DFT results

Formula & Symmetry & System & Theory & Remark & Result & expt. \\
\hline
Cd6SeTe5 & P3m1 & - & TASK & - & calculated VBM–CBM gap 1.66 eV & - \\
trigonal AlB5N6 & P3m1 & pressurized to 3 GPa & GW (G₀W₀@PBE) & - & calculated VBM–CBM gap 4.69 eV & - \\
rhombohedral ordered Mg0.25Cd0.75S & R-3m & - & r2SCAN & - & density ρ 5.168 g cm⁻³; average nearest-neighbor distance ⟨dNN⟩ 2.687 Å; lattice constant a 3.815 Å; unit cell dimension c 37.45 Å; ⟨d⟩ from the Cd site to its 6 NNs 2.722 Å & - \\
C3H5I5NNb & Pna21 & - & r²SCAN+D3(BJ) & - & formation energy -0.40 eV/atom & - \\
orthorhombic ScHfNO2 & I2_12_12_1 & - & sX-LDA & - & calculated VBM–CBM gap 3.17 eV & - \\
triclinic CuHg2GaSe3S & P1 & - & HSE06 & - & calculated VBM–CBM gap 0.61 eV & - \\
orthorhombic MnFe8Pt2Pd & Amm2 & - & r2SCAN & not the ground state & degree of spin polarisation around EF -64.63 %; largest atomic spin magnetic moment 3.856 Bohr magnetons & - \\
tetragonal Rh5Fe & P4/mmm & - & rMS-RPBEl & - & density of states within about 0.4 eV of the Fermi energy 1.230 states/eV per atom; largest atomic spin magnetic moment 2.787 Bohr magnetons & - \\
CdNiC2O6 & R-3 & - & r2SCAN & - & formation energy -1.48 eV/atom & - \\
monoclinic Al3S4 & C2/m & - & r2SCAN & - & formation energy -1.04 eV/atom & - \\
orthorhombic VPd2Cu & Fmmm & - & MACE-MPA-0 (machine-learned potential) & - & bulk modulus 162 GPa & - \\
tetragonal Cu2CoCl4 & I-42m & - & PBEsol & - & average electron effective mass 5.71 m₀ & - \\
RuTiTaO6 & P42nm & -1.5% biaxial strain in the (001) plane & r2SCAN & - & net spin moment 0.11 μB per atom & - \\
Cu2AlInO4 & R-3m & - & CAM-B3LYP & - & lowest zone-centre optic mode frequency (negative when imaginary) 29.74 cm⁻¹ & - \\
Sn3Ge12Pb & P3m1 & +1% uniaxial strain along [11-20] & optPBE-vdW & - & V/N 27.7 Å³/atom & - \\
tetragonal Ag3Ni4Si & P4/mmm & pressurized to 9 GPa & r2SCAN & doubtful: the average over energy may be far from the value at the Fermi level itself, and can even change the other way & density of states within about 0.2 eV of the Fermi energy 0.705 states/eV per atom & - \\
orthorhombic NbRu4Al3 & Cmmm & ε_biax = +1.6% in the (100) plane & r2SCAN & - & longest Nb bond length in the first coordination shell 3.109 Å; strain component in the direction normal to (100) -1.038 % & - \\
trigonal ordered Ta0.5Nb0.5C & P-3m1 & pressurized to 12 GPa & LDA & doubtful & density of states within about 0.2 eV of the Fermi energy 0.467 states/eV per atom & - \\
orthorhombic HfZr2Ni4Ge4 & Immm & uniaxial [100] strain of +1% & r2SCAN & - & density of states within about 0.4 eV of the Fermi energy 0.403 states/eV per atom; E(ε) − E(0) 1.062 meV atom⁻¹; axial stress under uniaxial loading (tensile positive) 2.257 GPa & - \\
NiGeO3 & R32 & - & SevenNet-l3i5 (machine-learned potential) & - & GH 78.48 GPa; polycrystalline Young's modulus (Hill) 206.3 GPa; C11 306.2 GPa; C12 149.7 GPa; C13 113.8 GPa; C33 304.4 GPa & - \\
RbH3Cu2S2O10 & C2/m & - & PBEsol & not the ground state & mh* (harmonic average over directions) 3.282 m₀; largest atomic spin magnetic moment 0.649 Bohr magnetons & - \\
tetragonal RuMn2Al3 & P4/mmm & - & r2SCAN & - & density of states within about 0.2 eV of the Fermi energy 0.397 states/eV per atom; degree of spin polarisation around EF -21.64 %; largest atomic spin magnetic moment 3.157 Bohr magnetons & - \\
γ-CsPbI3 & - & - & PET-MAD-S 1.6 (machine-learned potential) & - & bulk modulus 13 GPa & bulk modulus 14 GPa (powder, synchrotron XRD in a diamond anvil cell) \\
Ti5SnGa2O2 & Amm2 & - & SCAN+rVV10 & doubtful: it includes the strain energy of another functional's geometry & formation energy -1.30 eV/atom & - \\